First-principles data

orthorhombic dicalcium stannate in Pbam, wavelength: 193, thickness: 2000, diameter: 80, bias: 5, gap: HSE06, bands: semilocal by HSE06, with r²SCAN's spin-orbit correction → calculated band gap in the photodiode 4.55 eV
hexagonal Be2 Ca1 O3 in P6̄2m by hybrid DFT (HSE06) → calculated least direct gap 6.01 eV, density 2.68 g/cm³, energy above competing phases 61 meV/atom
RuIr3BeSi2 in Pnma by DFT (r2SCAN) → highest zone-centre line's slope with pressure 2.98 cm⁻¹ per GPa, highest zone-centre line's Grüneisen parameter 1.71, highest Raman-active line's slope with pressure 3.02 cm⁻¹ per GPa, bulk modulus under hydrostatic pressure 264 GPa, highest vibration at Γ, without the longitudinal shift 461 cm⁻¹, rise of the highest Raman-active line for 1% of linear compression 24.0 cm⁻¹
orthorhombic germanium(II) telluride in Cmc2₁ by r²SCAN+D4 → density 5.79 g/cm³, energy above competing phases 45 meV/atom; vs lab value: GeTe (R3m): density 6.14 g/cm³
2H-MoTe2 in P63/mmc by hybrid DFT (HSE06) → calculated band gap 1.19 eV; vs lab value: band gap 1.0 eV (2H, bulk, indirect)
cubic Os2 Sc1 Ta1 in Fm3̄m by r²SCAN, with independent particles → film's extinction coefficient k at 365 nm 3.60, film's refractive index n at 365 nm 3.78
tetragonal Ag1 Cu1 Ge1 Mg1 Te4 in I4̄ by DFT (r2SCAN) → calculated least direct gap 0.30 eV
HfTi2C3 in P-3m1 by DFT (r2SCAN) → density 7.85 g/cm³, energy above competing phases 43 meV/atom, cohesive energy 7.40 eV/atom, states at Fermi level 0.13 per eV per atom
rhombohedral thallium antimony ditelluride in R3̄m by r²SCAN+rVV10 → volume 33.4 Å³ per atom; vs lab value: volume 32.93 Å³/atom (diffraction)
Li5Sc2TaSb16O32 in C222 by r²SCAN+rVV10 → formation energy -1.88 eV per atom
monoclinic Al1 O4 W1 in C2/m, temperature: 300 by hybrid DFT (HSE06) → lattice thermal conductivity in its best direction at 300 K by the Boltzmann equation in HSE06 44.39 W/(m K), mean lattice thermal conductivity with one isotope of each element at 300 K by the Boltzmann equation in HSE06 32.09 W/(m K), share of the heat-carrying phonons' scattering that is by four-phonon collisions at 300 K by the Boltzmann equation in HSE06 2.6 %, free path beyond which half of the heat is carried at 300 K by the Boltzmann equation in HSE06 69.7 nm, lattice thermal conductivity along a at 300 K by the Boltzmann equation in HSE06 24.49 W/(m K), lattice thermal conductivity along b at 300 K by the Boltzmann equation in HSE06 44.39 W/(m K)
tetragonal K2 Mg1 Sb1 in P4/nmm by DFT (r2SCAN) (remark: the magnetic order is undecided) → magnetic moment 0.06 μB per atom
hexagonal N3 Sc4 Si1 in P6₃/mmc by r²SCAN, from the optical spectrum → plasma energy of the free electrons 3.30 eV
cuprite red copper oxide by DD-r²SCANH with spin-orbit coupling → excess of the least direct gap over the band gap by DD-r2SCANH 0.00 eV
monoclinic Be3 O5 Ti1 in P2₁ by DFT (r2SCAN) → bulk modulus 159 GPa
marcasite-type osmium diantimonide by hybrid DFT (HSE06) → calculated least direct gap 1.44 eV
KSr2Ta3O9 in P4/mmm by r²SCAN, from the optical spectrum → plasma energy of the free electrons 4.19 eV
Tl2Sn2S3 in C2/c by r²SCAN+rVV10 → shear modulus 11 GPa, Young's modulus 29 GPa
cubic Ba1 H6 In1 K1 in F4̄3m by hybrid DFT (HSE06) → calculated band gap 2.50 eV
tetragonal Au1 Cd1 Cu1 Si1 Te4 in I4̄ by HSE06+D3 → calculated band gap 1.08 eV
tetragonal La3 Ni2 S7 in I4/mmm by DFT (r2SCAN) → magnetic moment 0.00 μB per atom
rhombohedral Ga1 Si1 Te1 in R3̄m by r²SCAN+rVV10 → bulk modulus 35 GPa
orthorhombic calcium tellurite in Pnma, temperature: 300, mass of: Ca, mass: 200.0 by Boltzmann equation in r²SCAN, with Ca's mass set to 200 → share of the lattice thermal conductivity that is tunnelling between modes at 300 K by the Boltzmann equation in r2SCAN, with one element's mass changed 5.23 %, share of the heat-carrying phonons' scattering that is by four-phonon collisions at 300 K by the Boltzmann equation in r2SCAN, with one element's mass changed 5.1 %, free path beyond which half of the heat is carried at 300 K by the Boltzmann equation in r2SCAN, with one element's mass changed 27.4 nm, lattice thermal conductivity along a at 300 K by the Boltzmann equation in r2SCAN, with one element's mass changed 3.93 W/(m K), lattice thermal conductivity along b at 300 K by the Boltzmann equation in r2SCAN, with one element's mass changed 4.98 W/(m K), lattice thermal conductivity along c at 300 K by the Boltzmann equation in r2SCAN, with one element's mass changed 4.99 W/(m K)
Li2MgNbO2F3 in Imm2 by hybrid DFT (HSE06) → calculated least direct gap 2.54 eV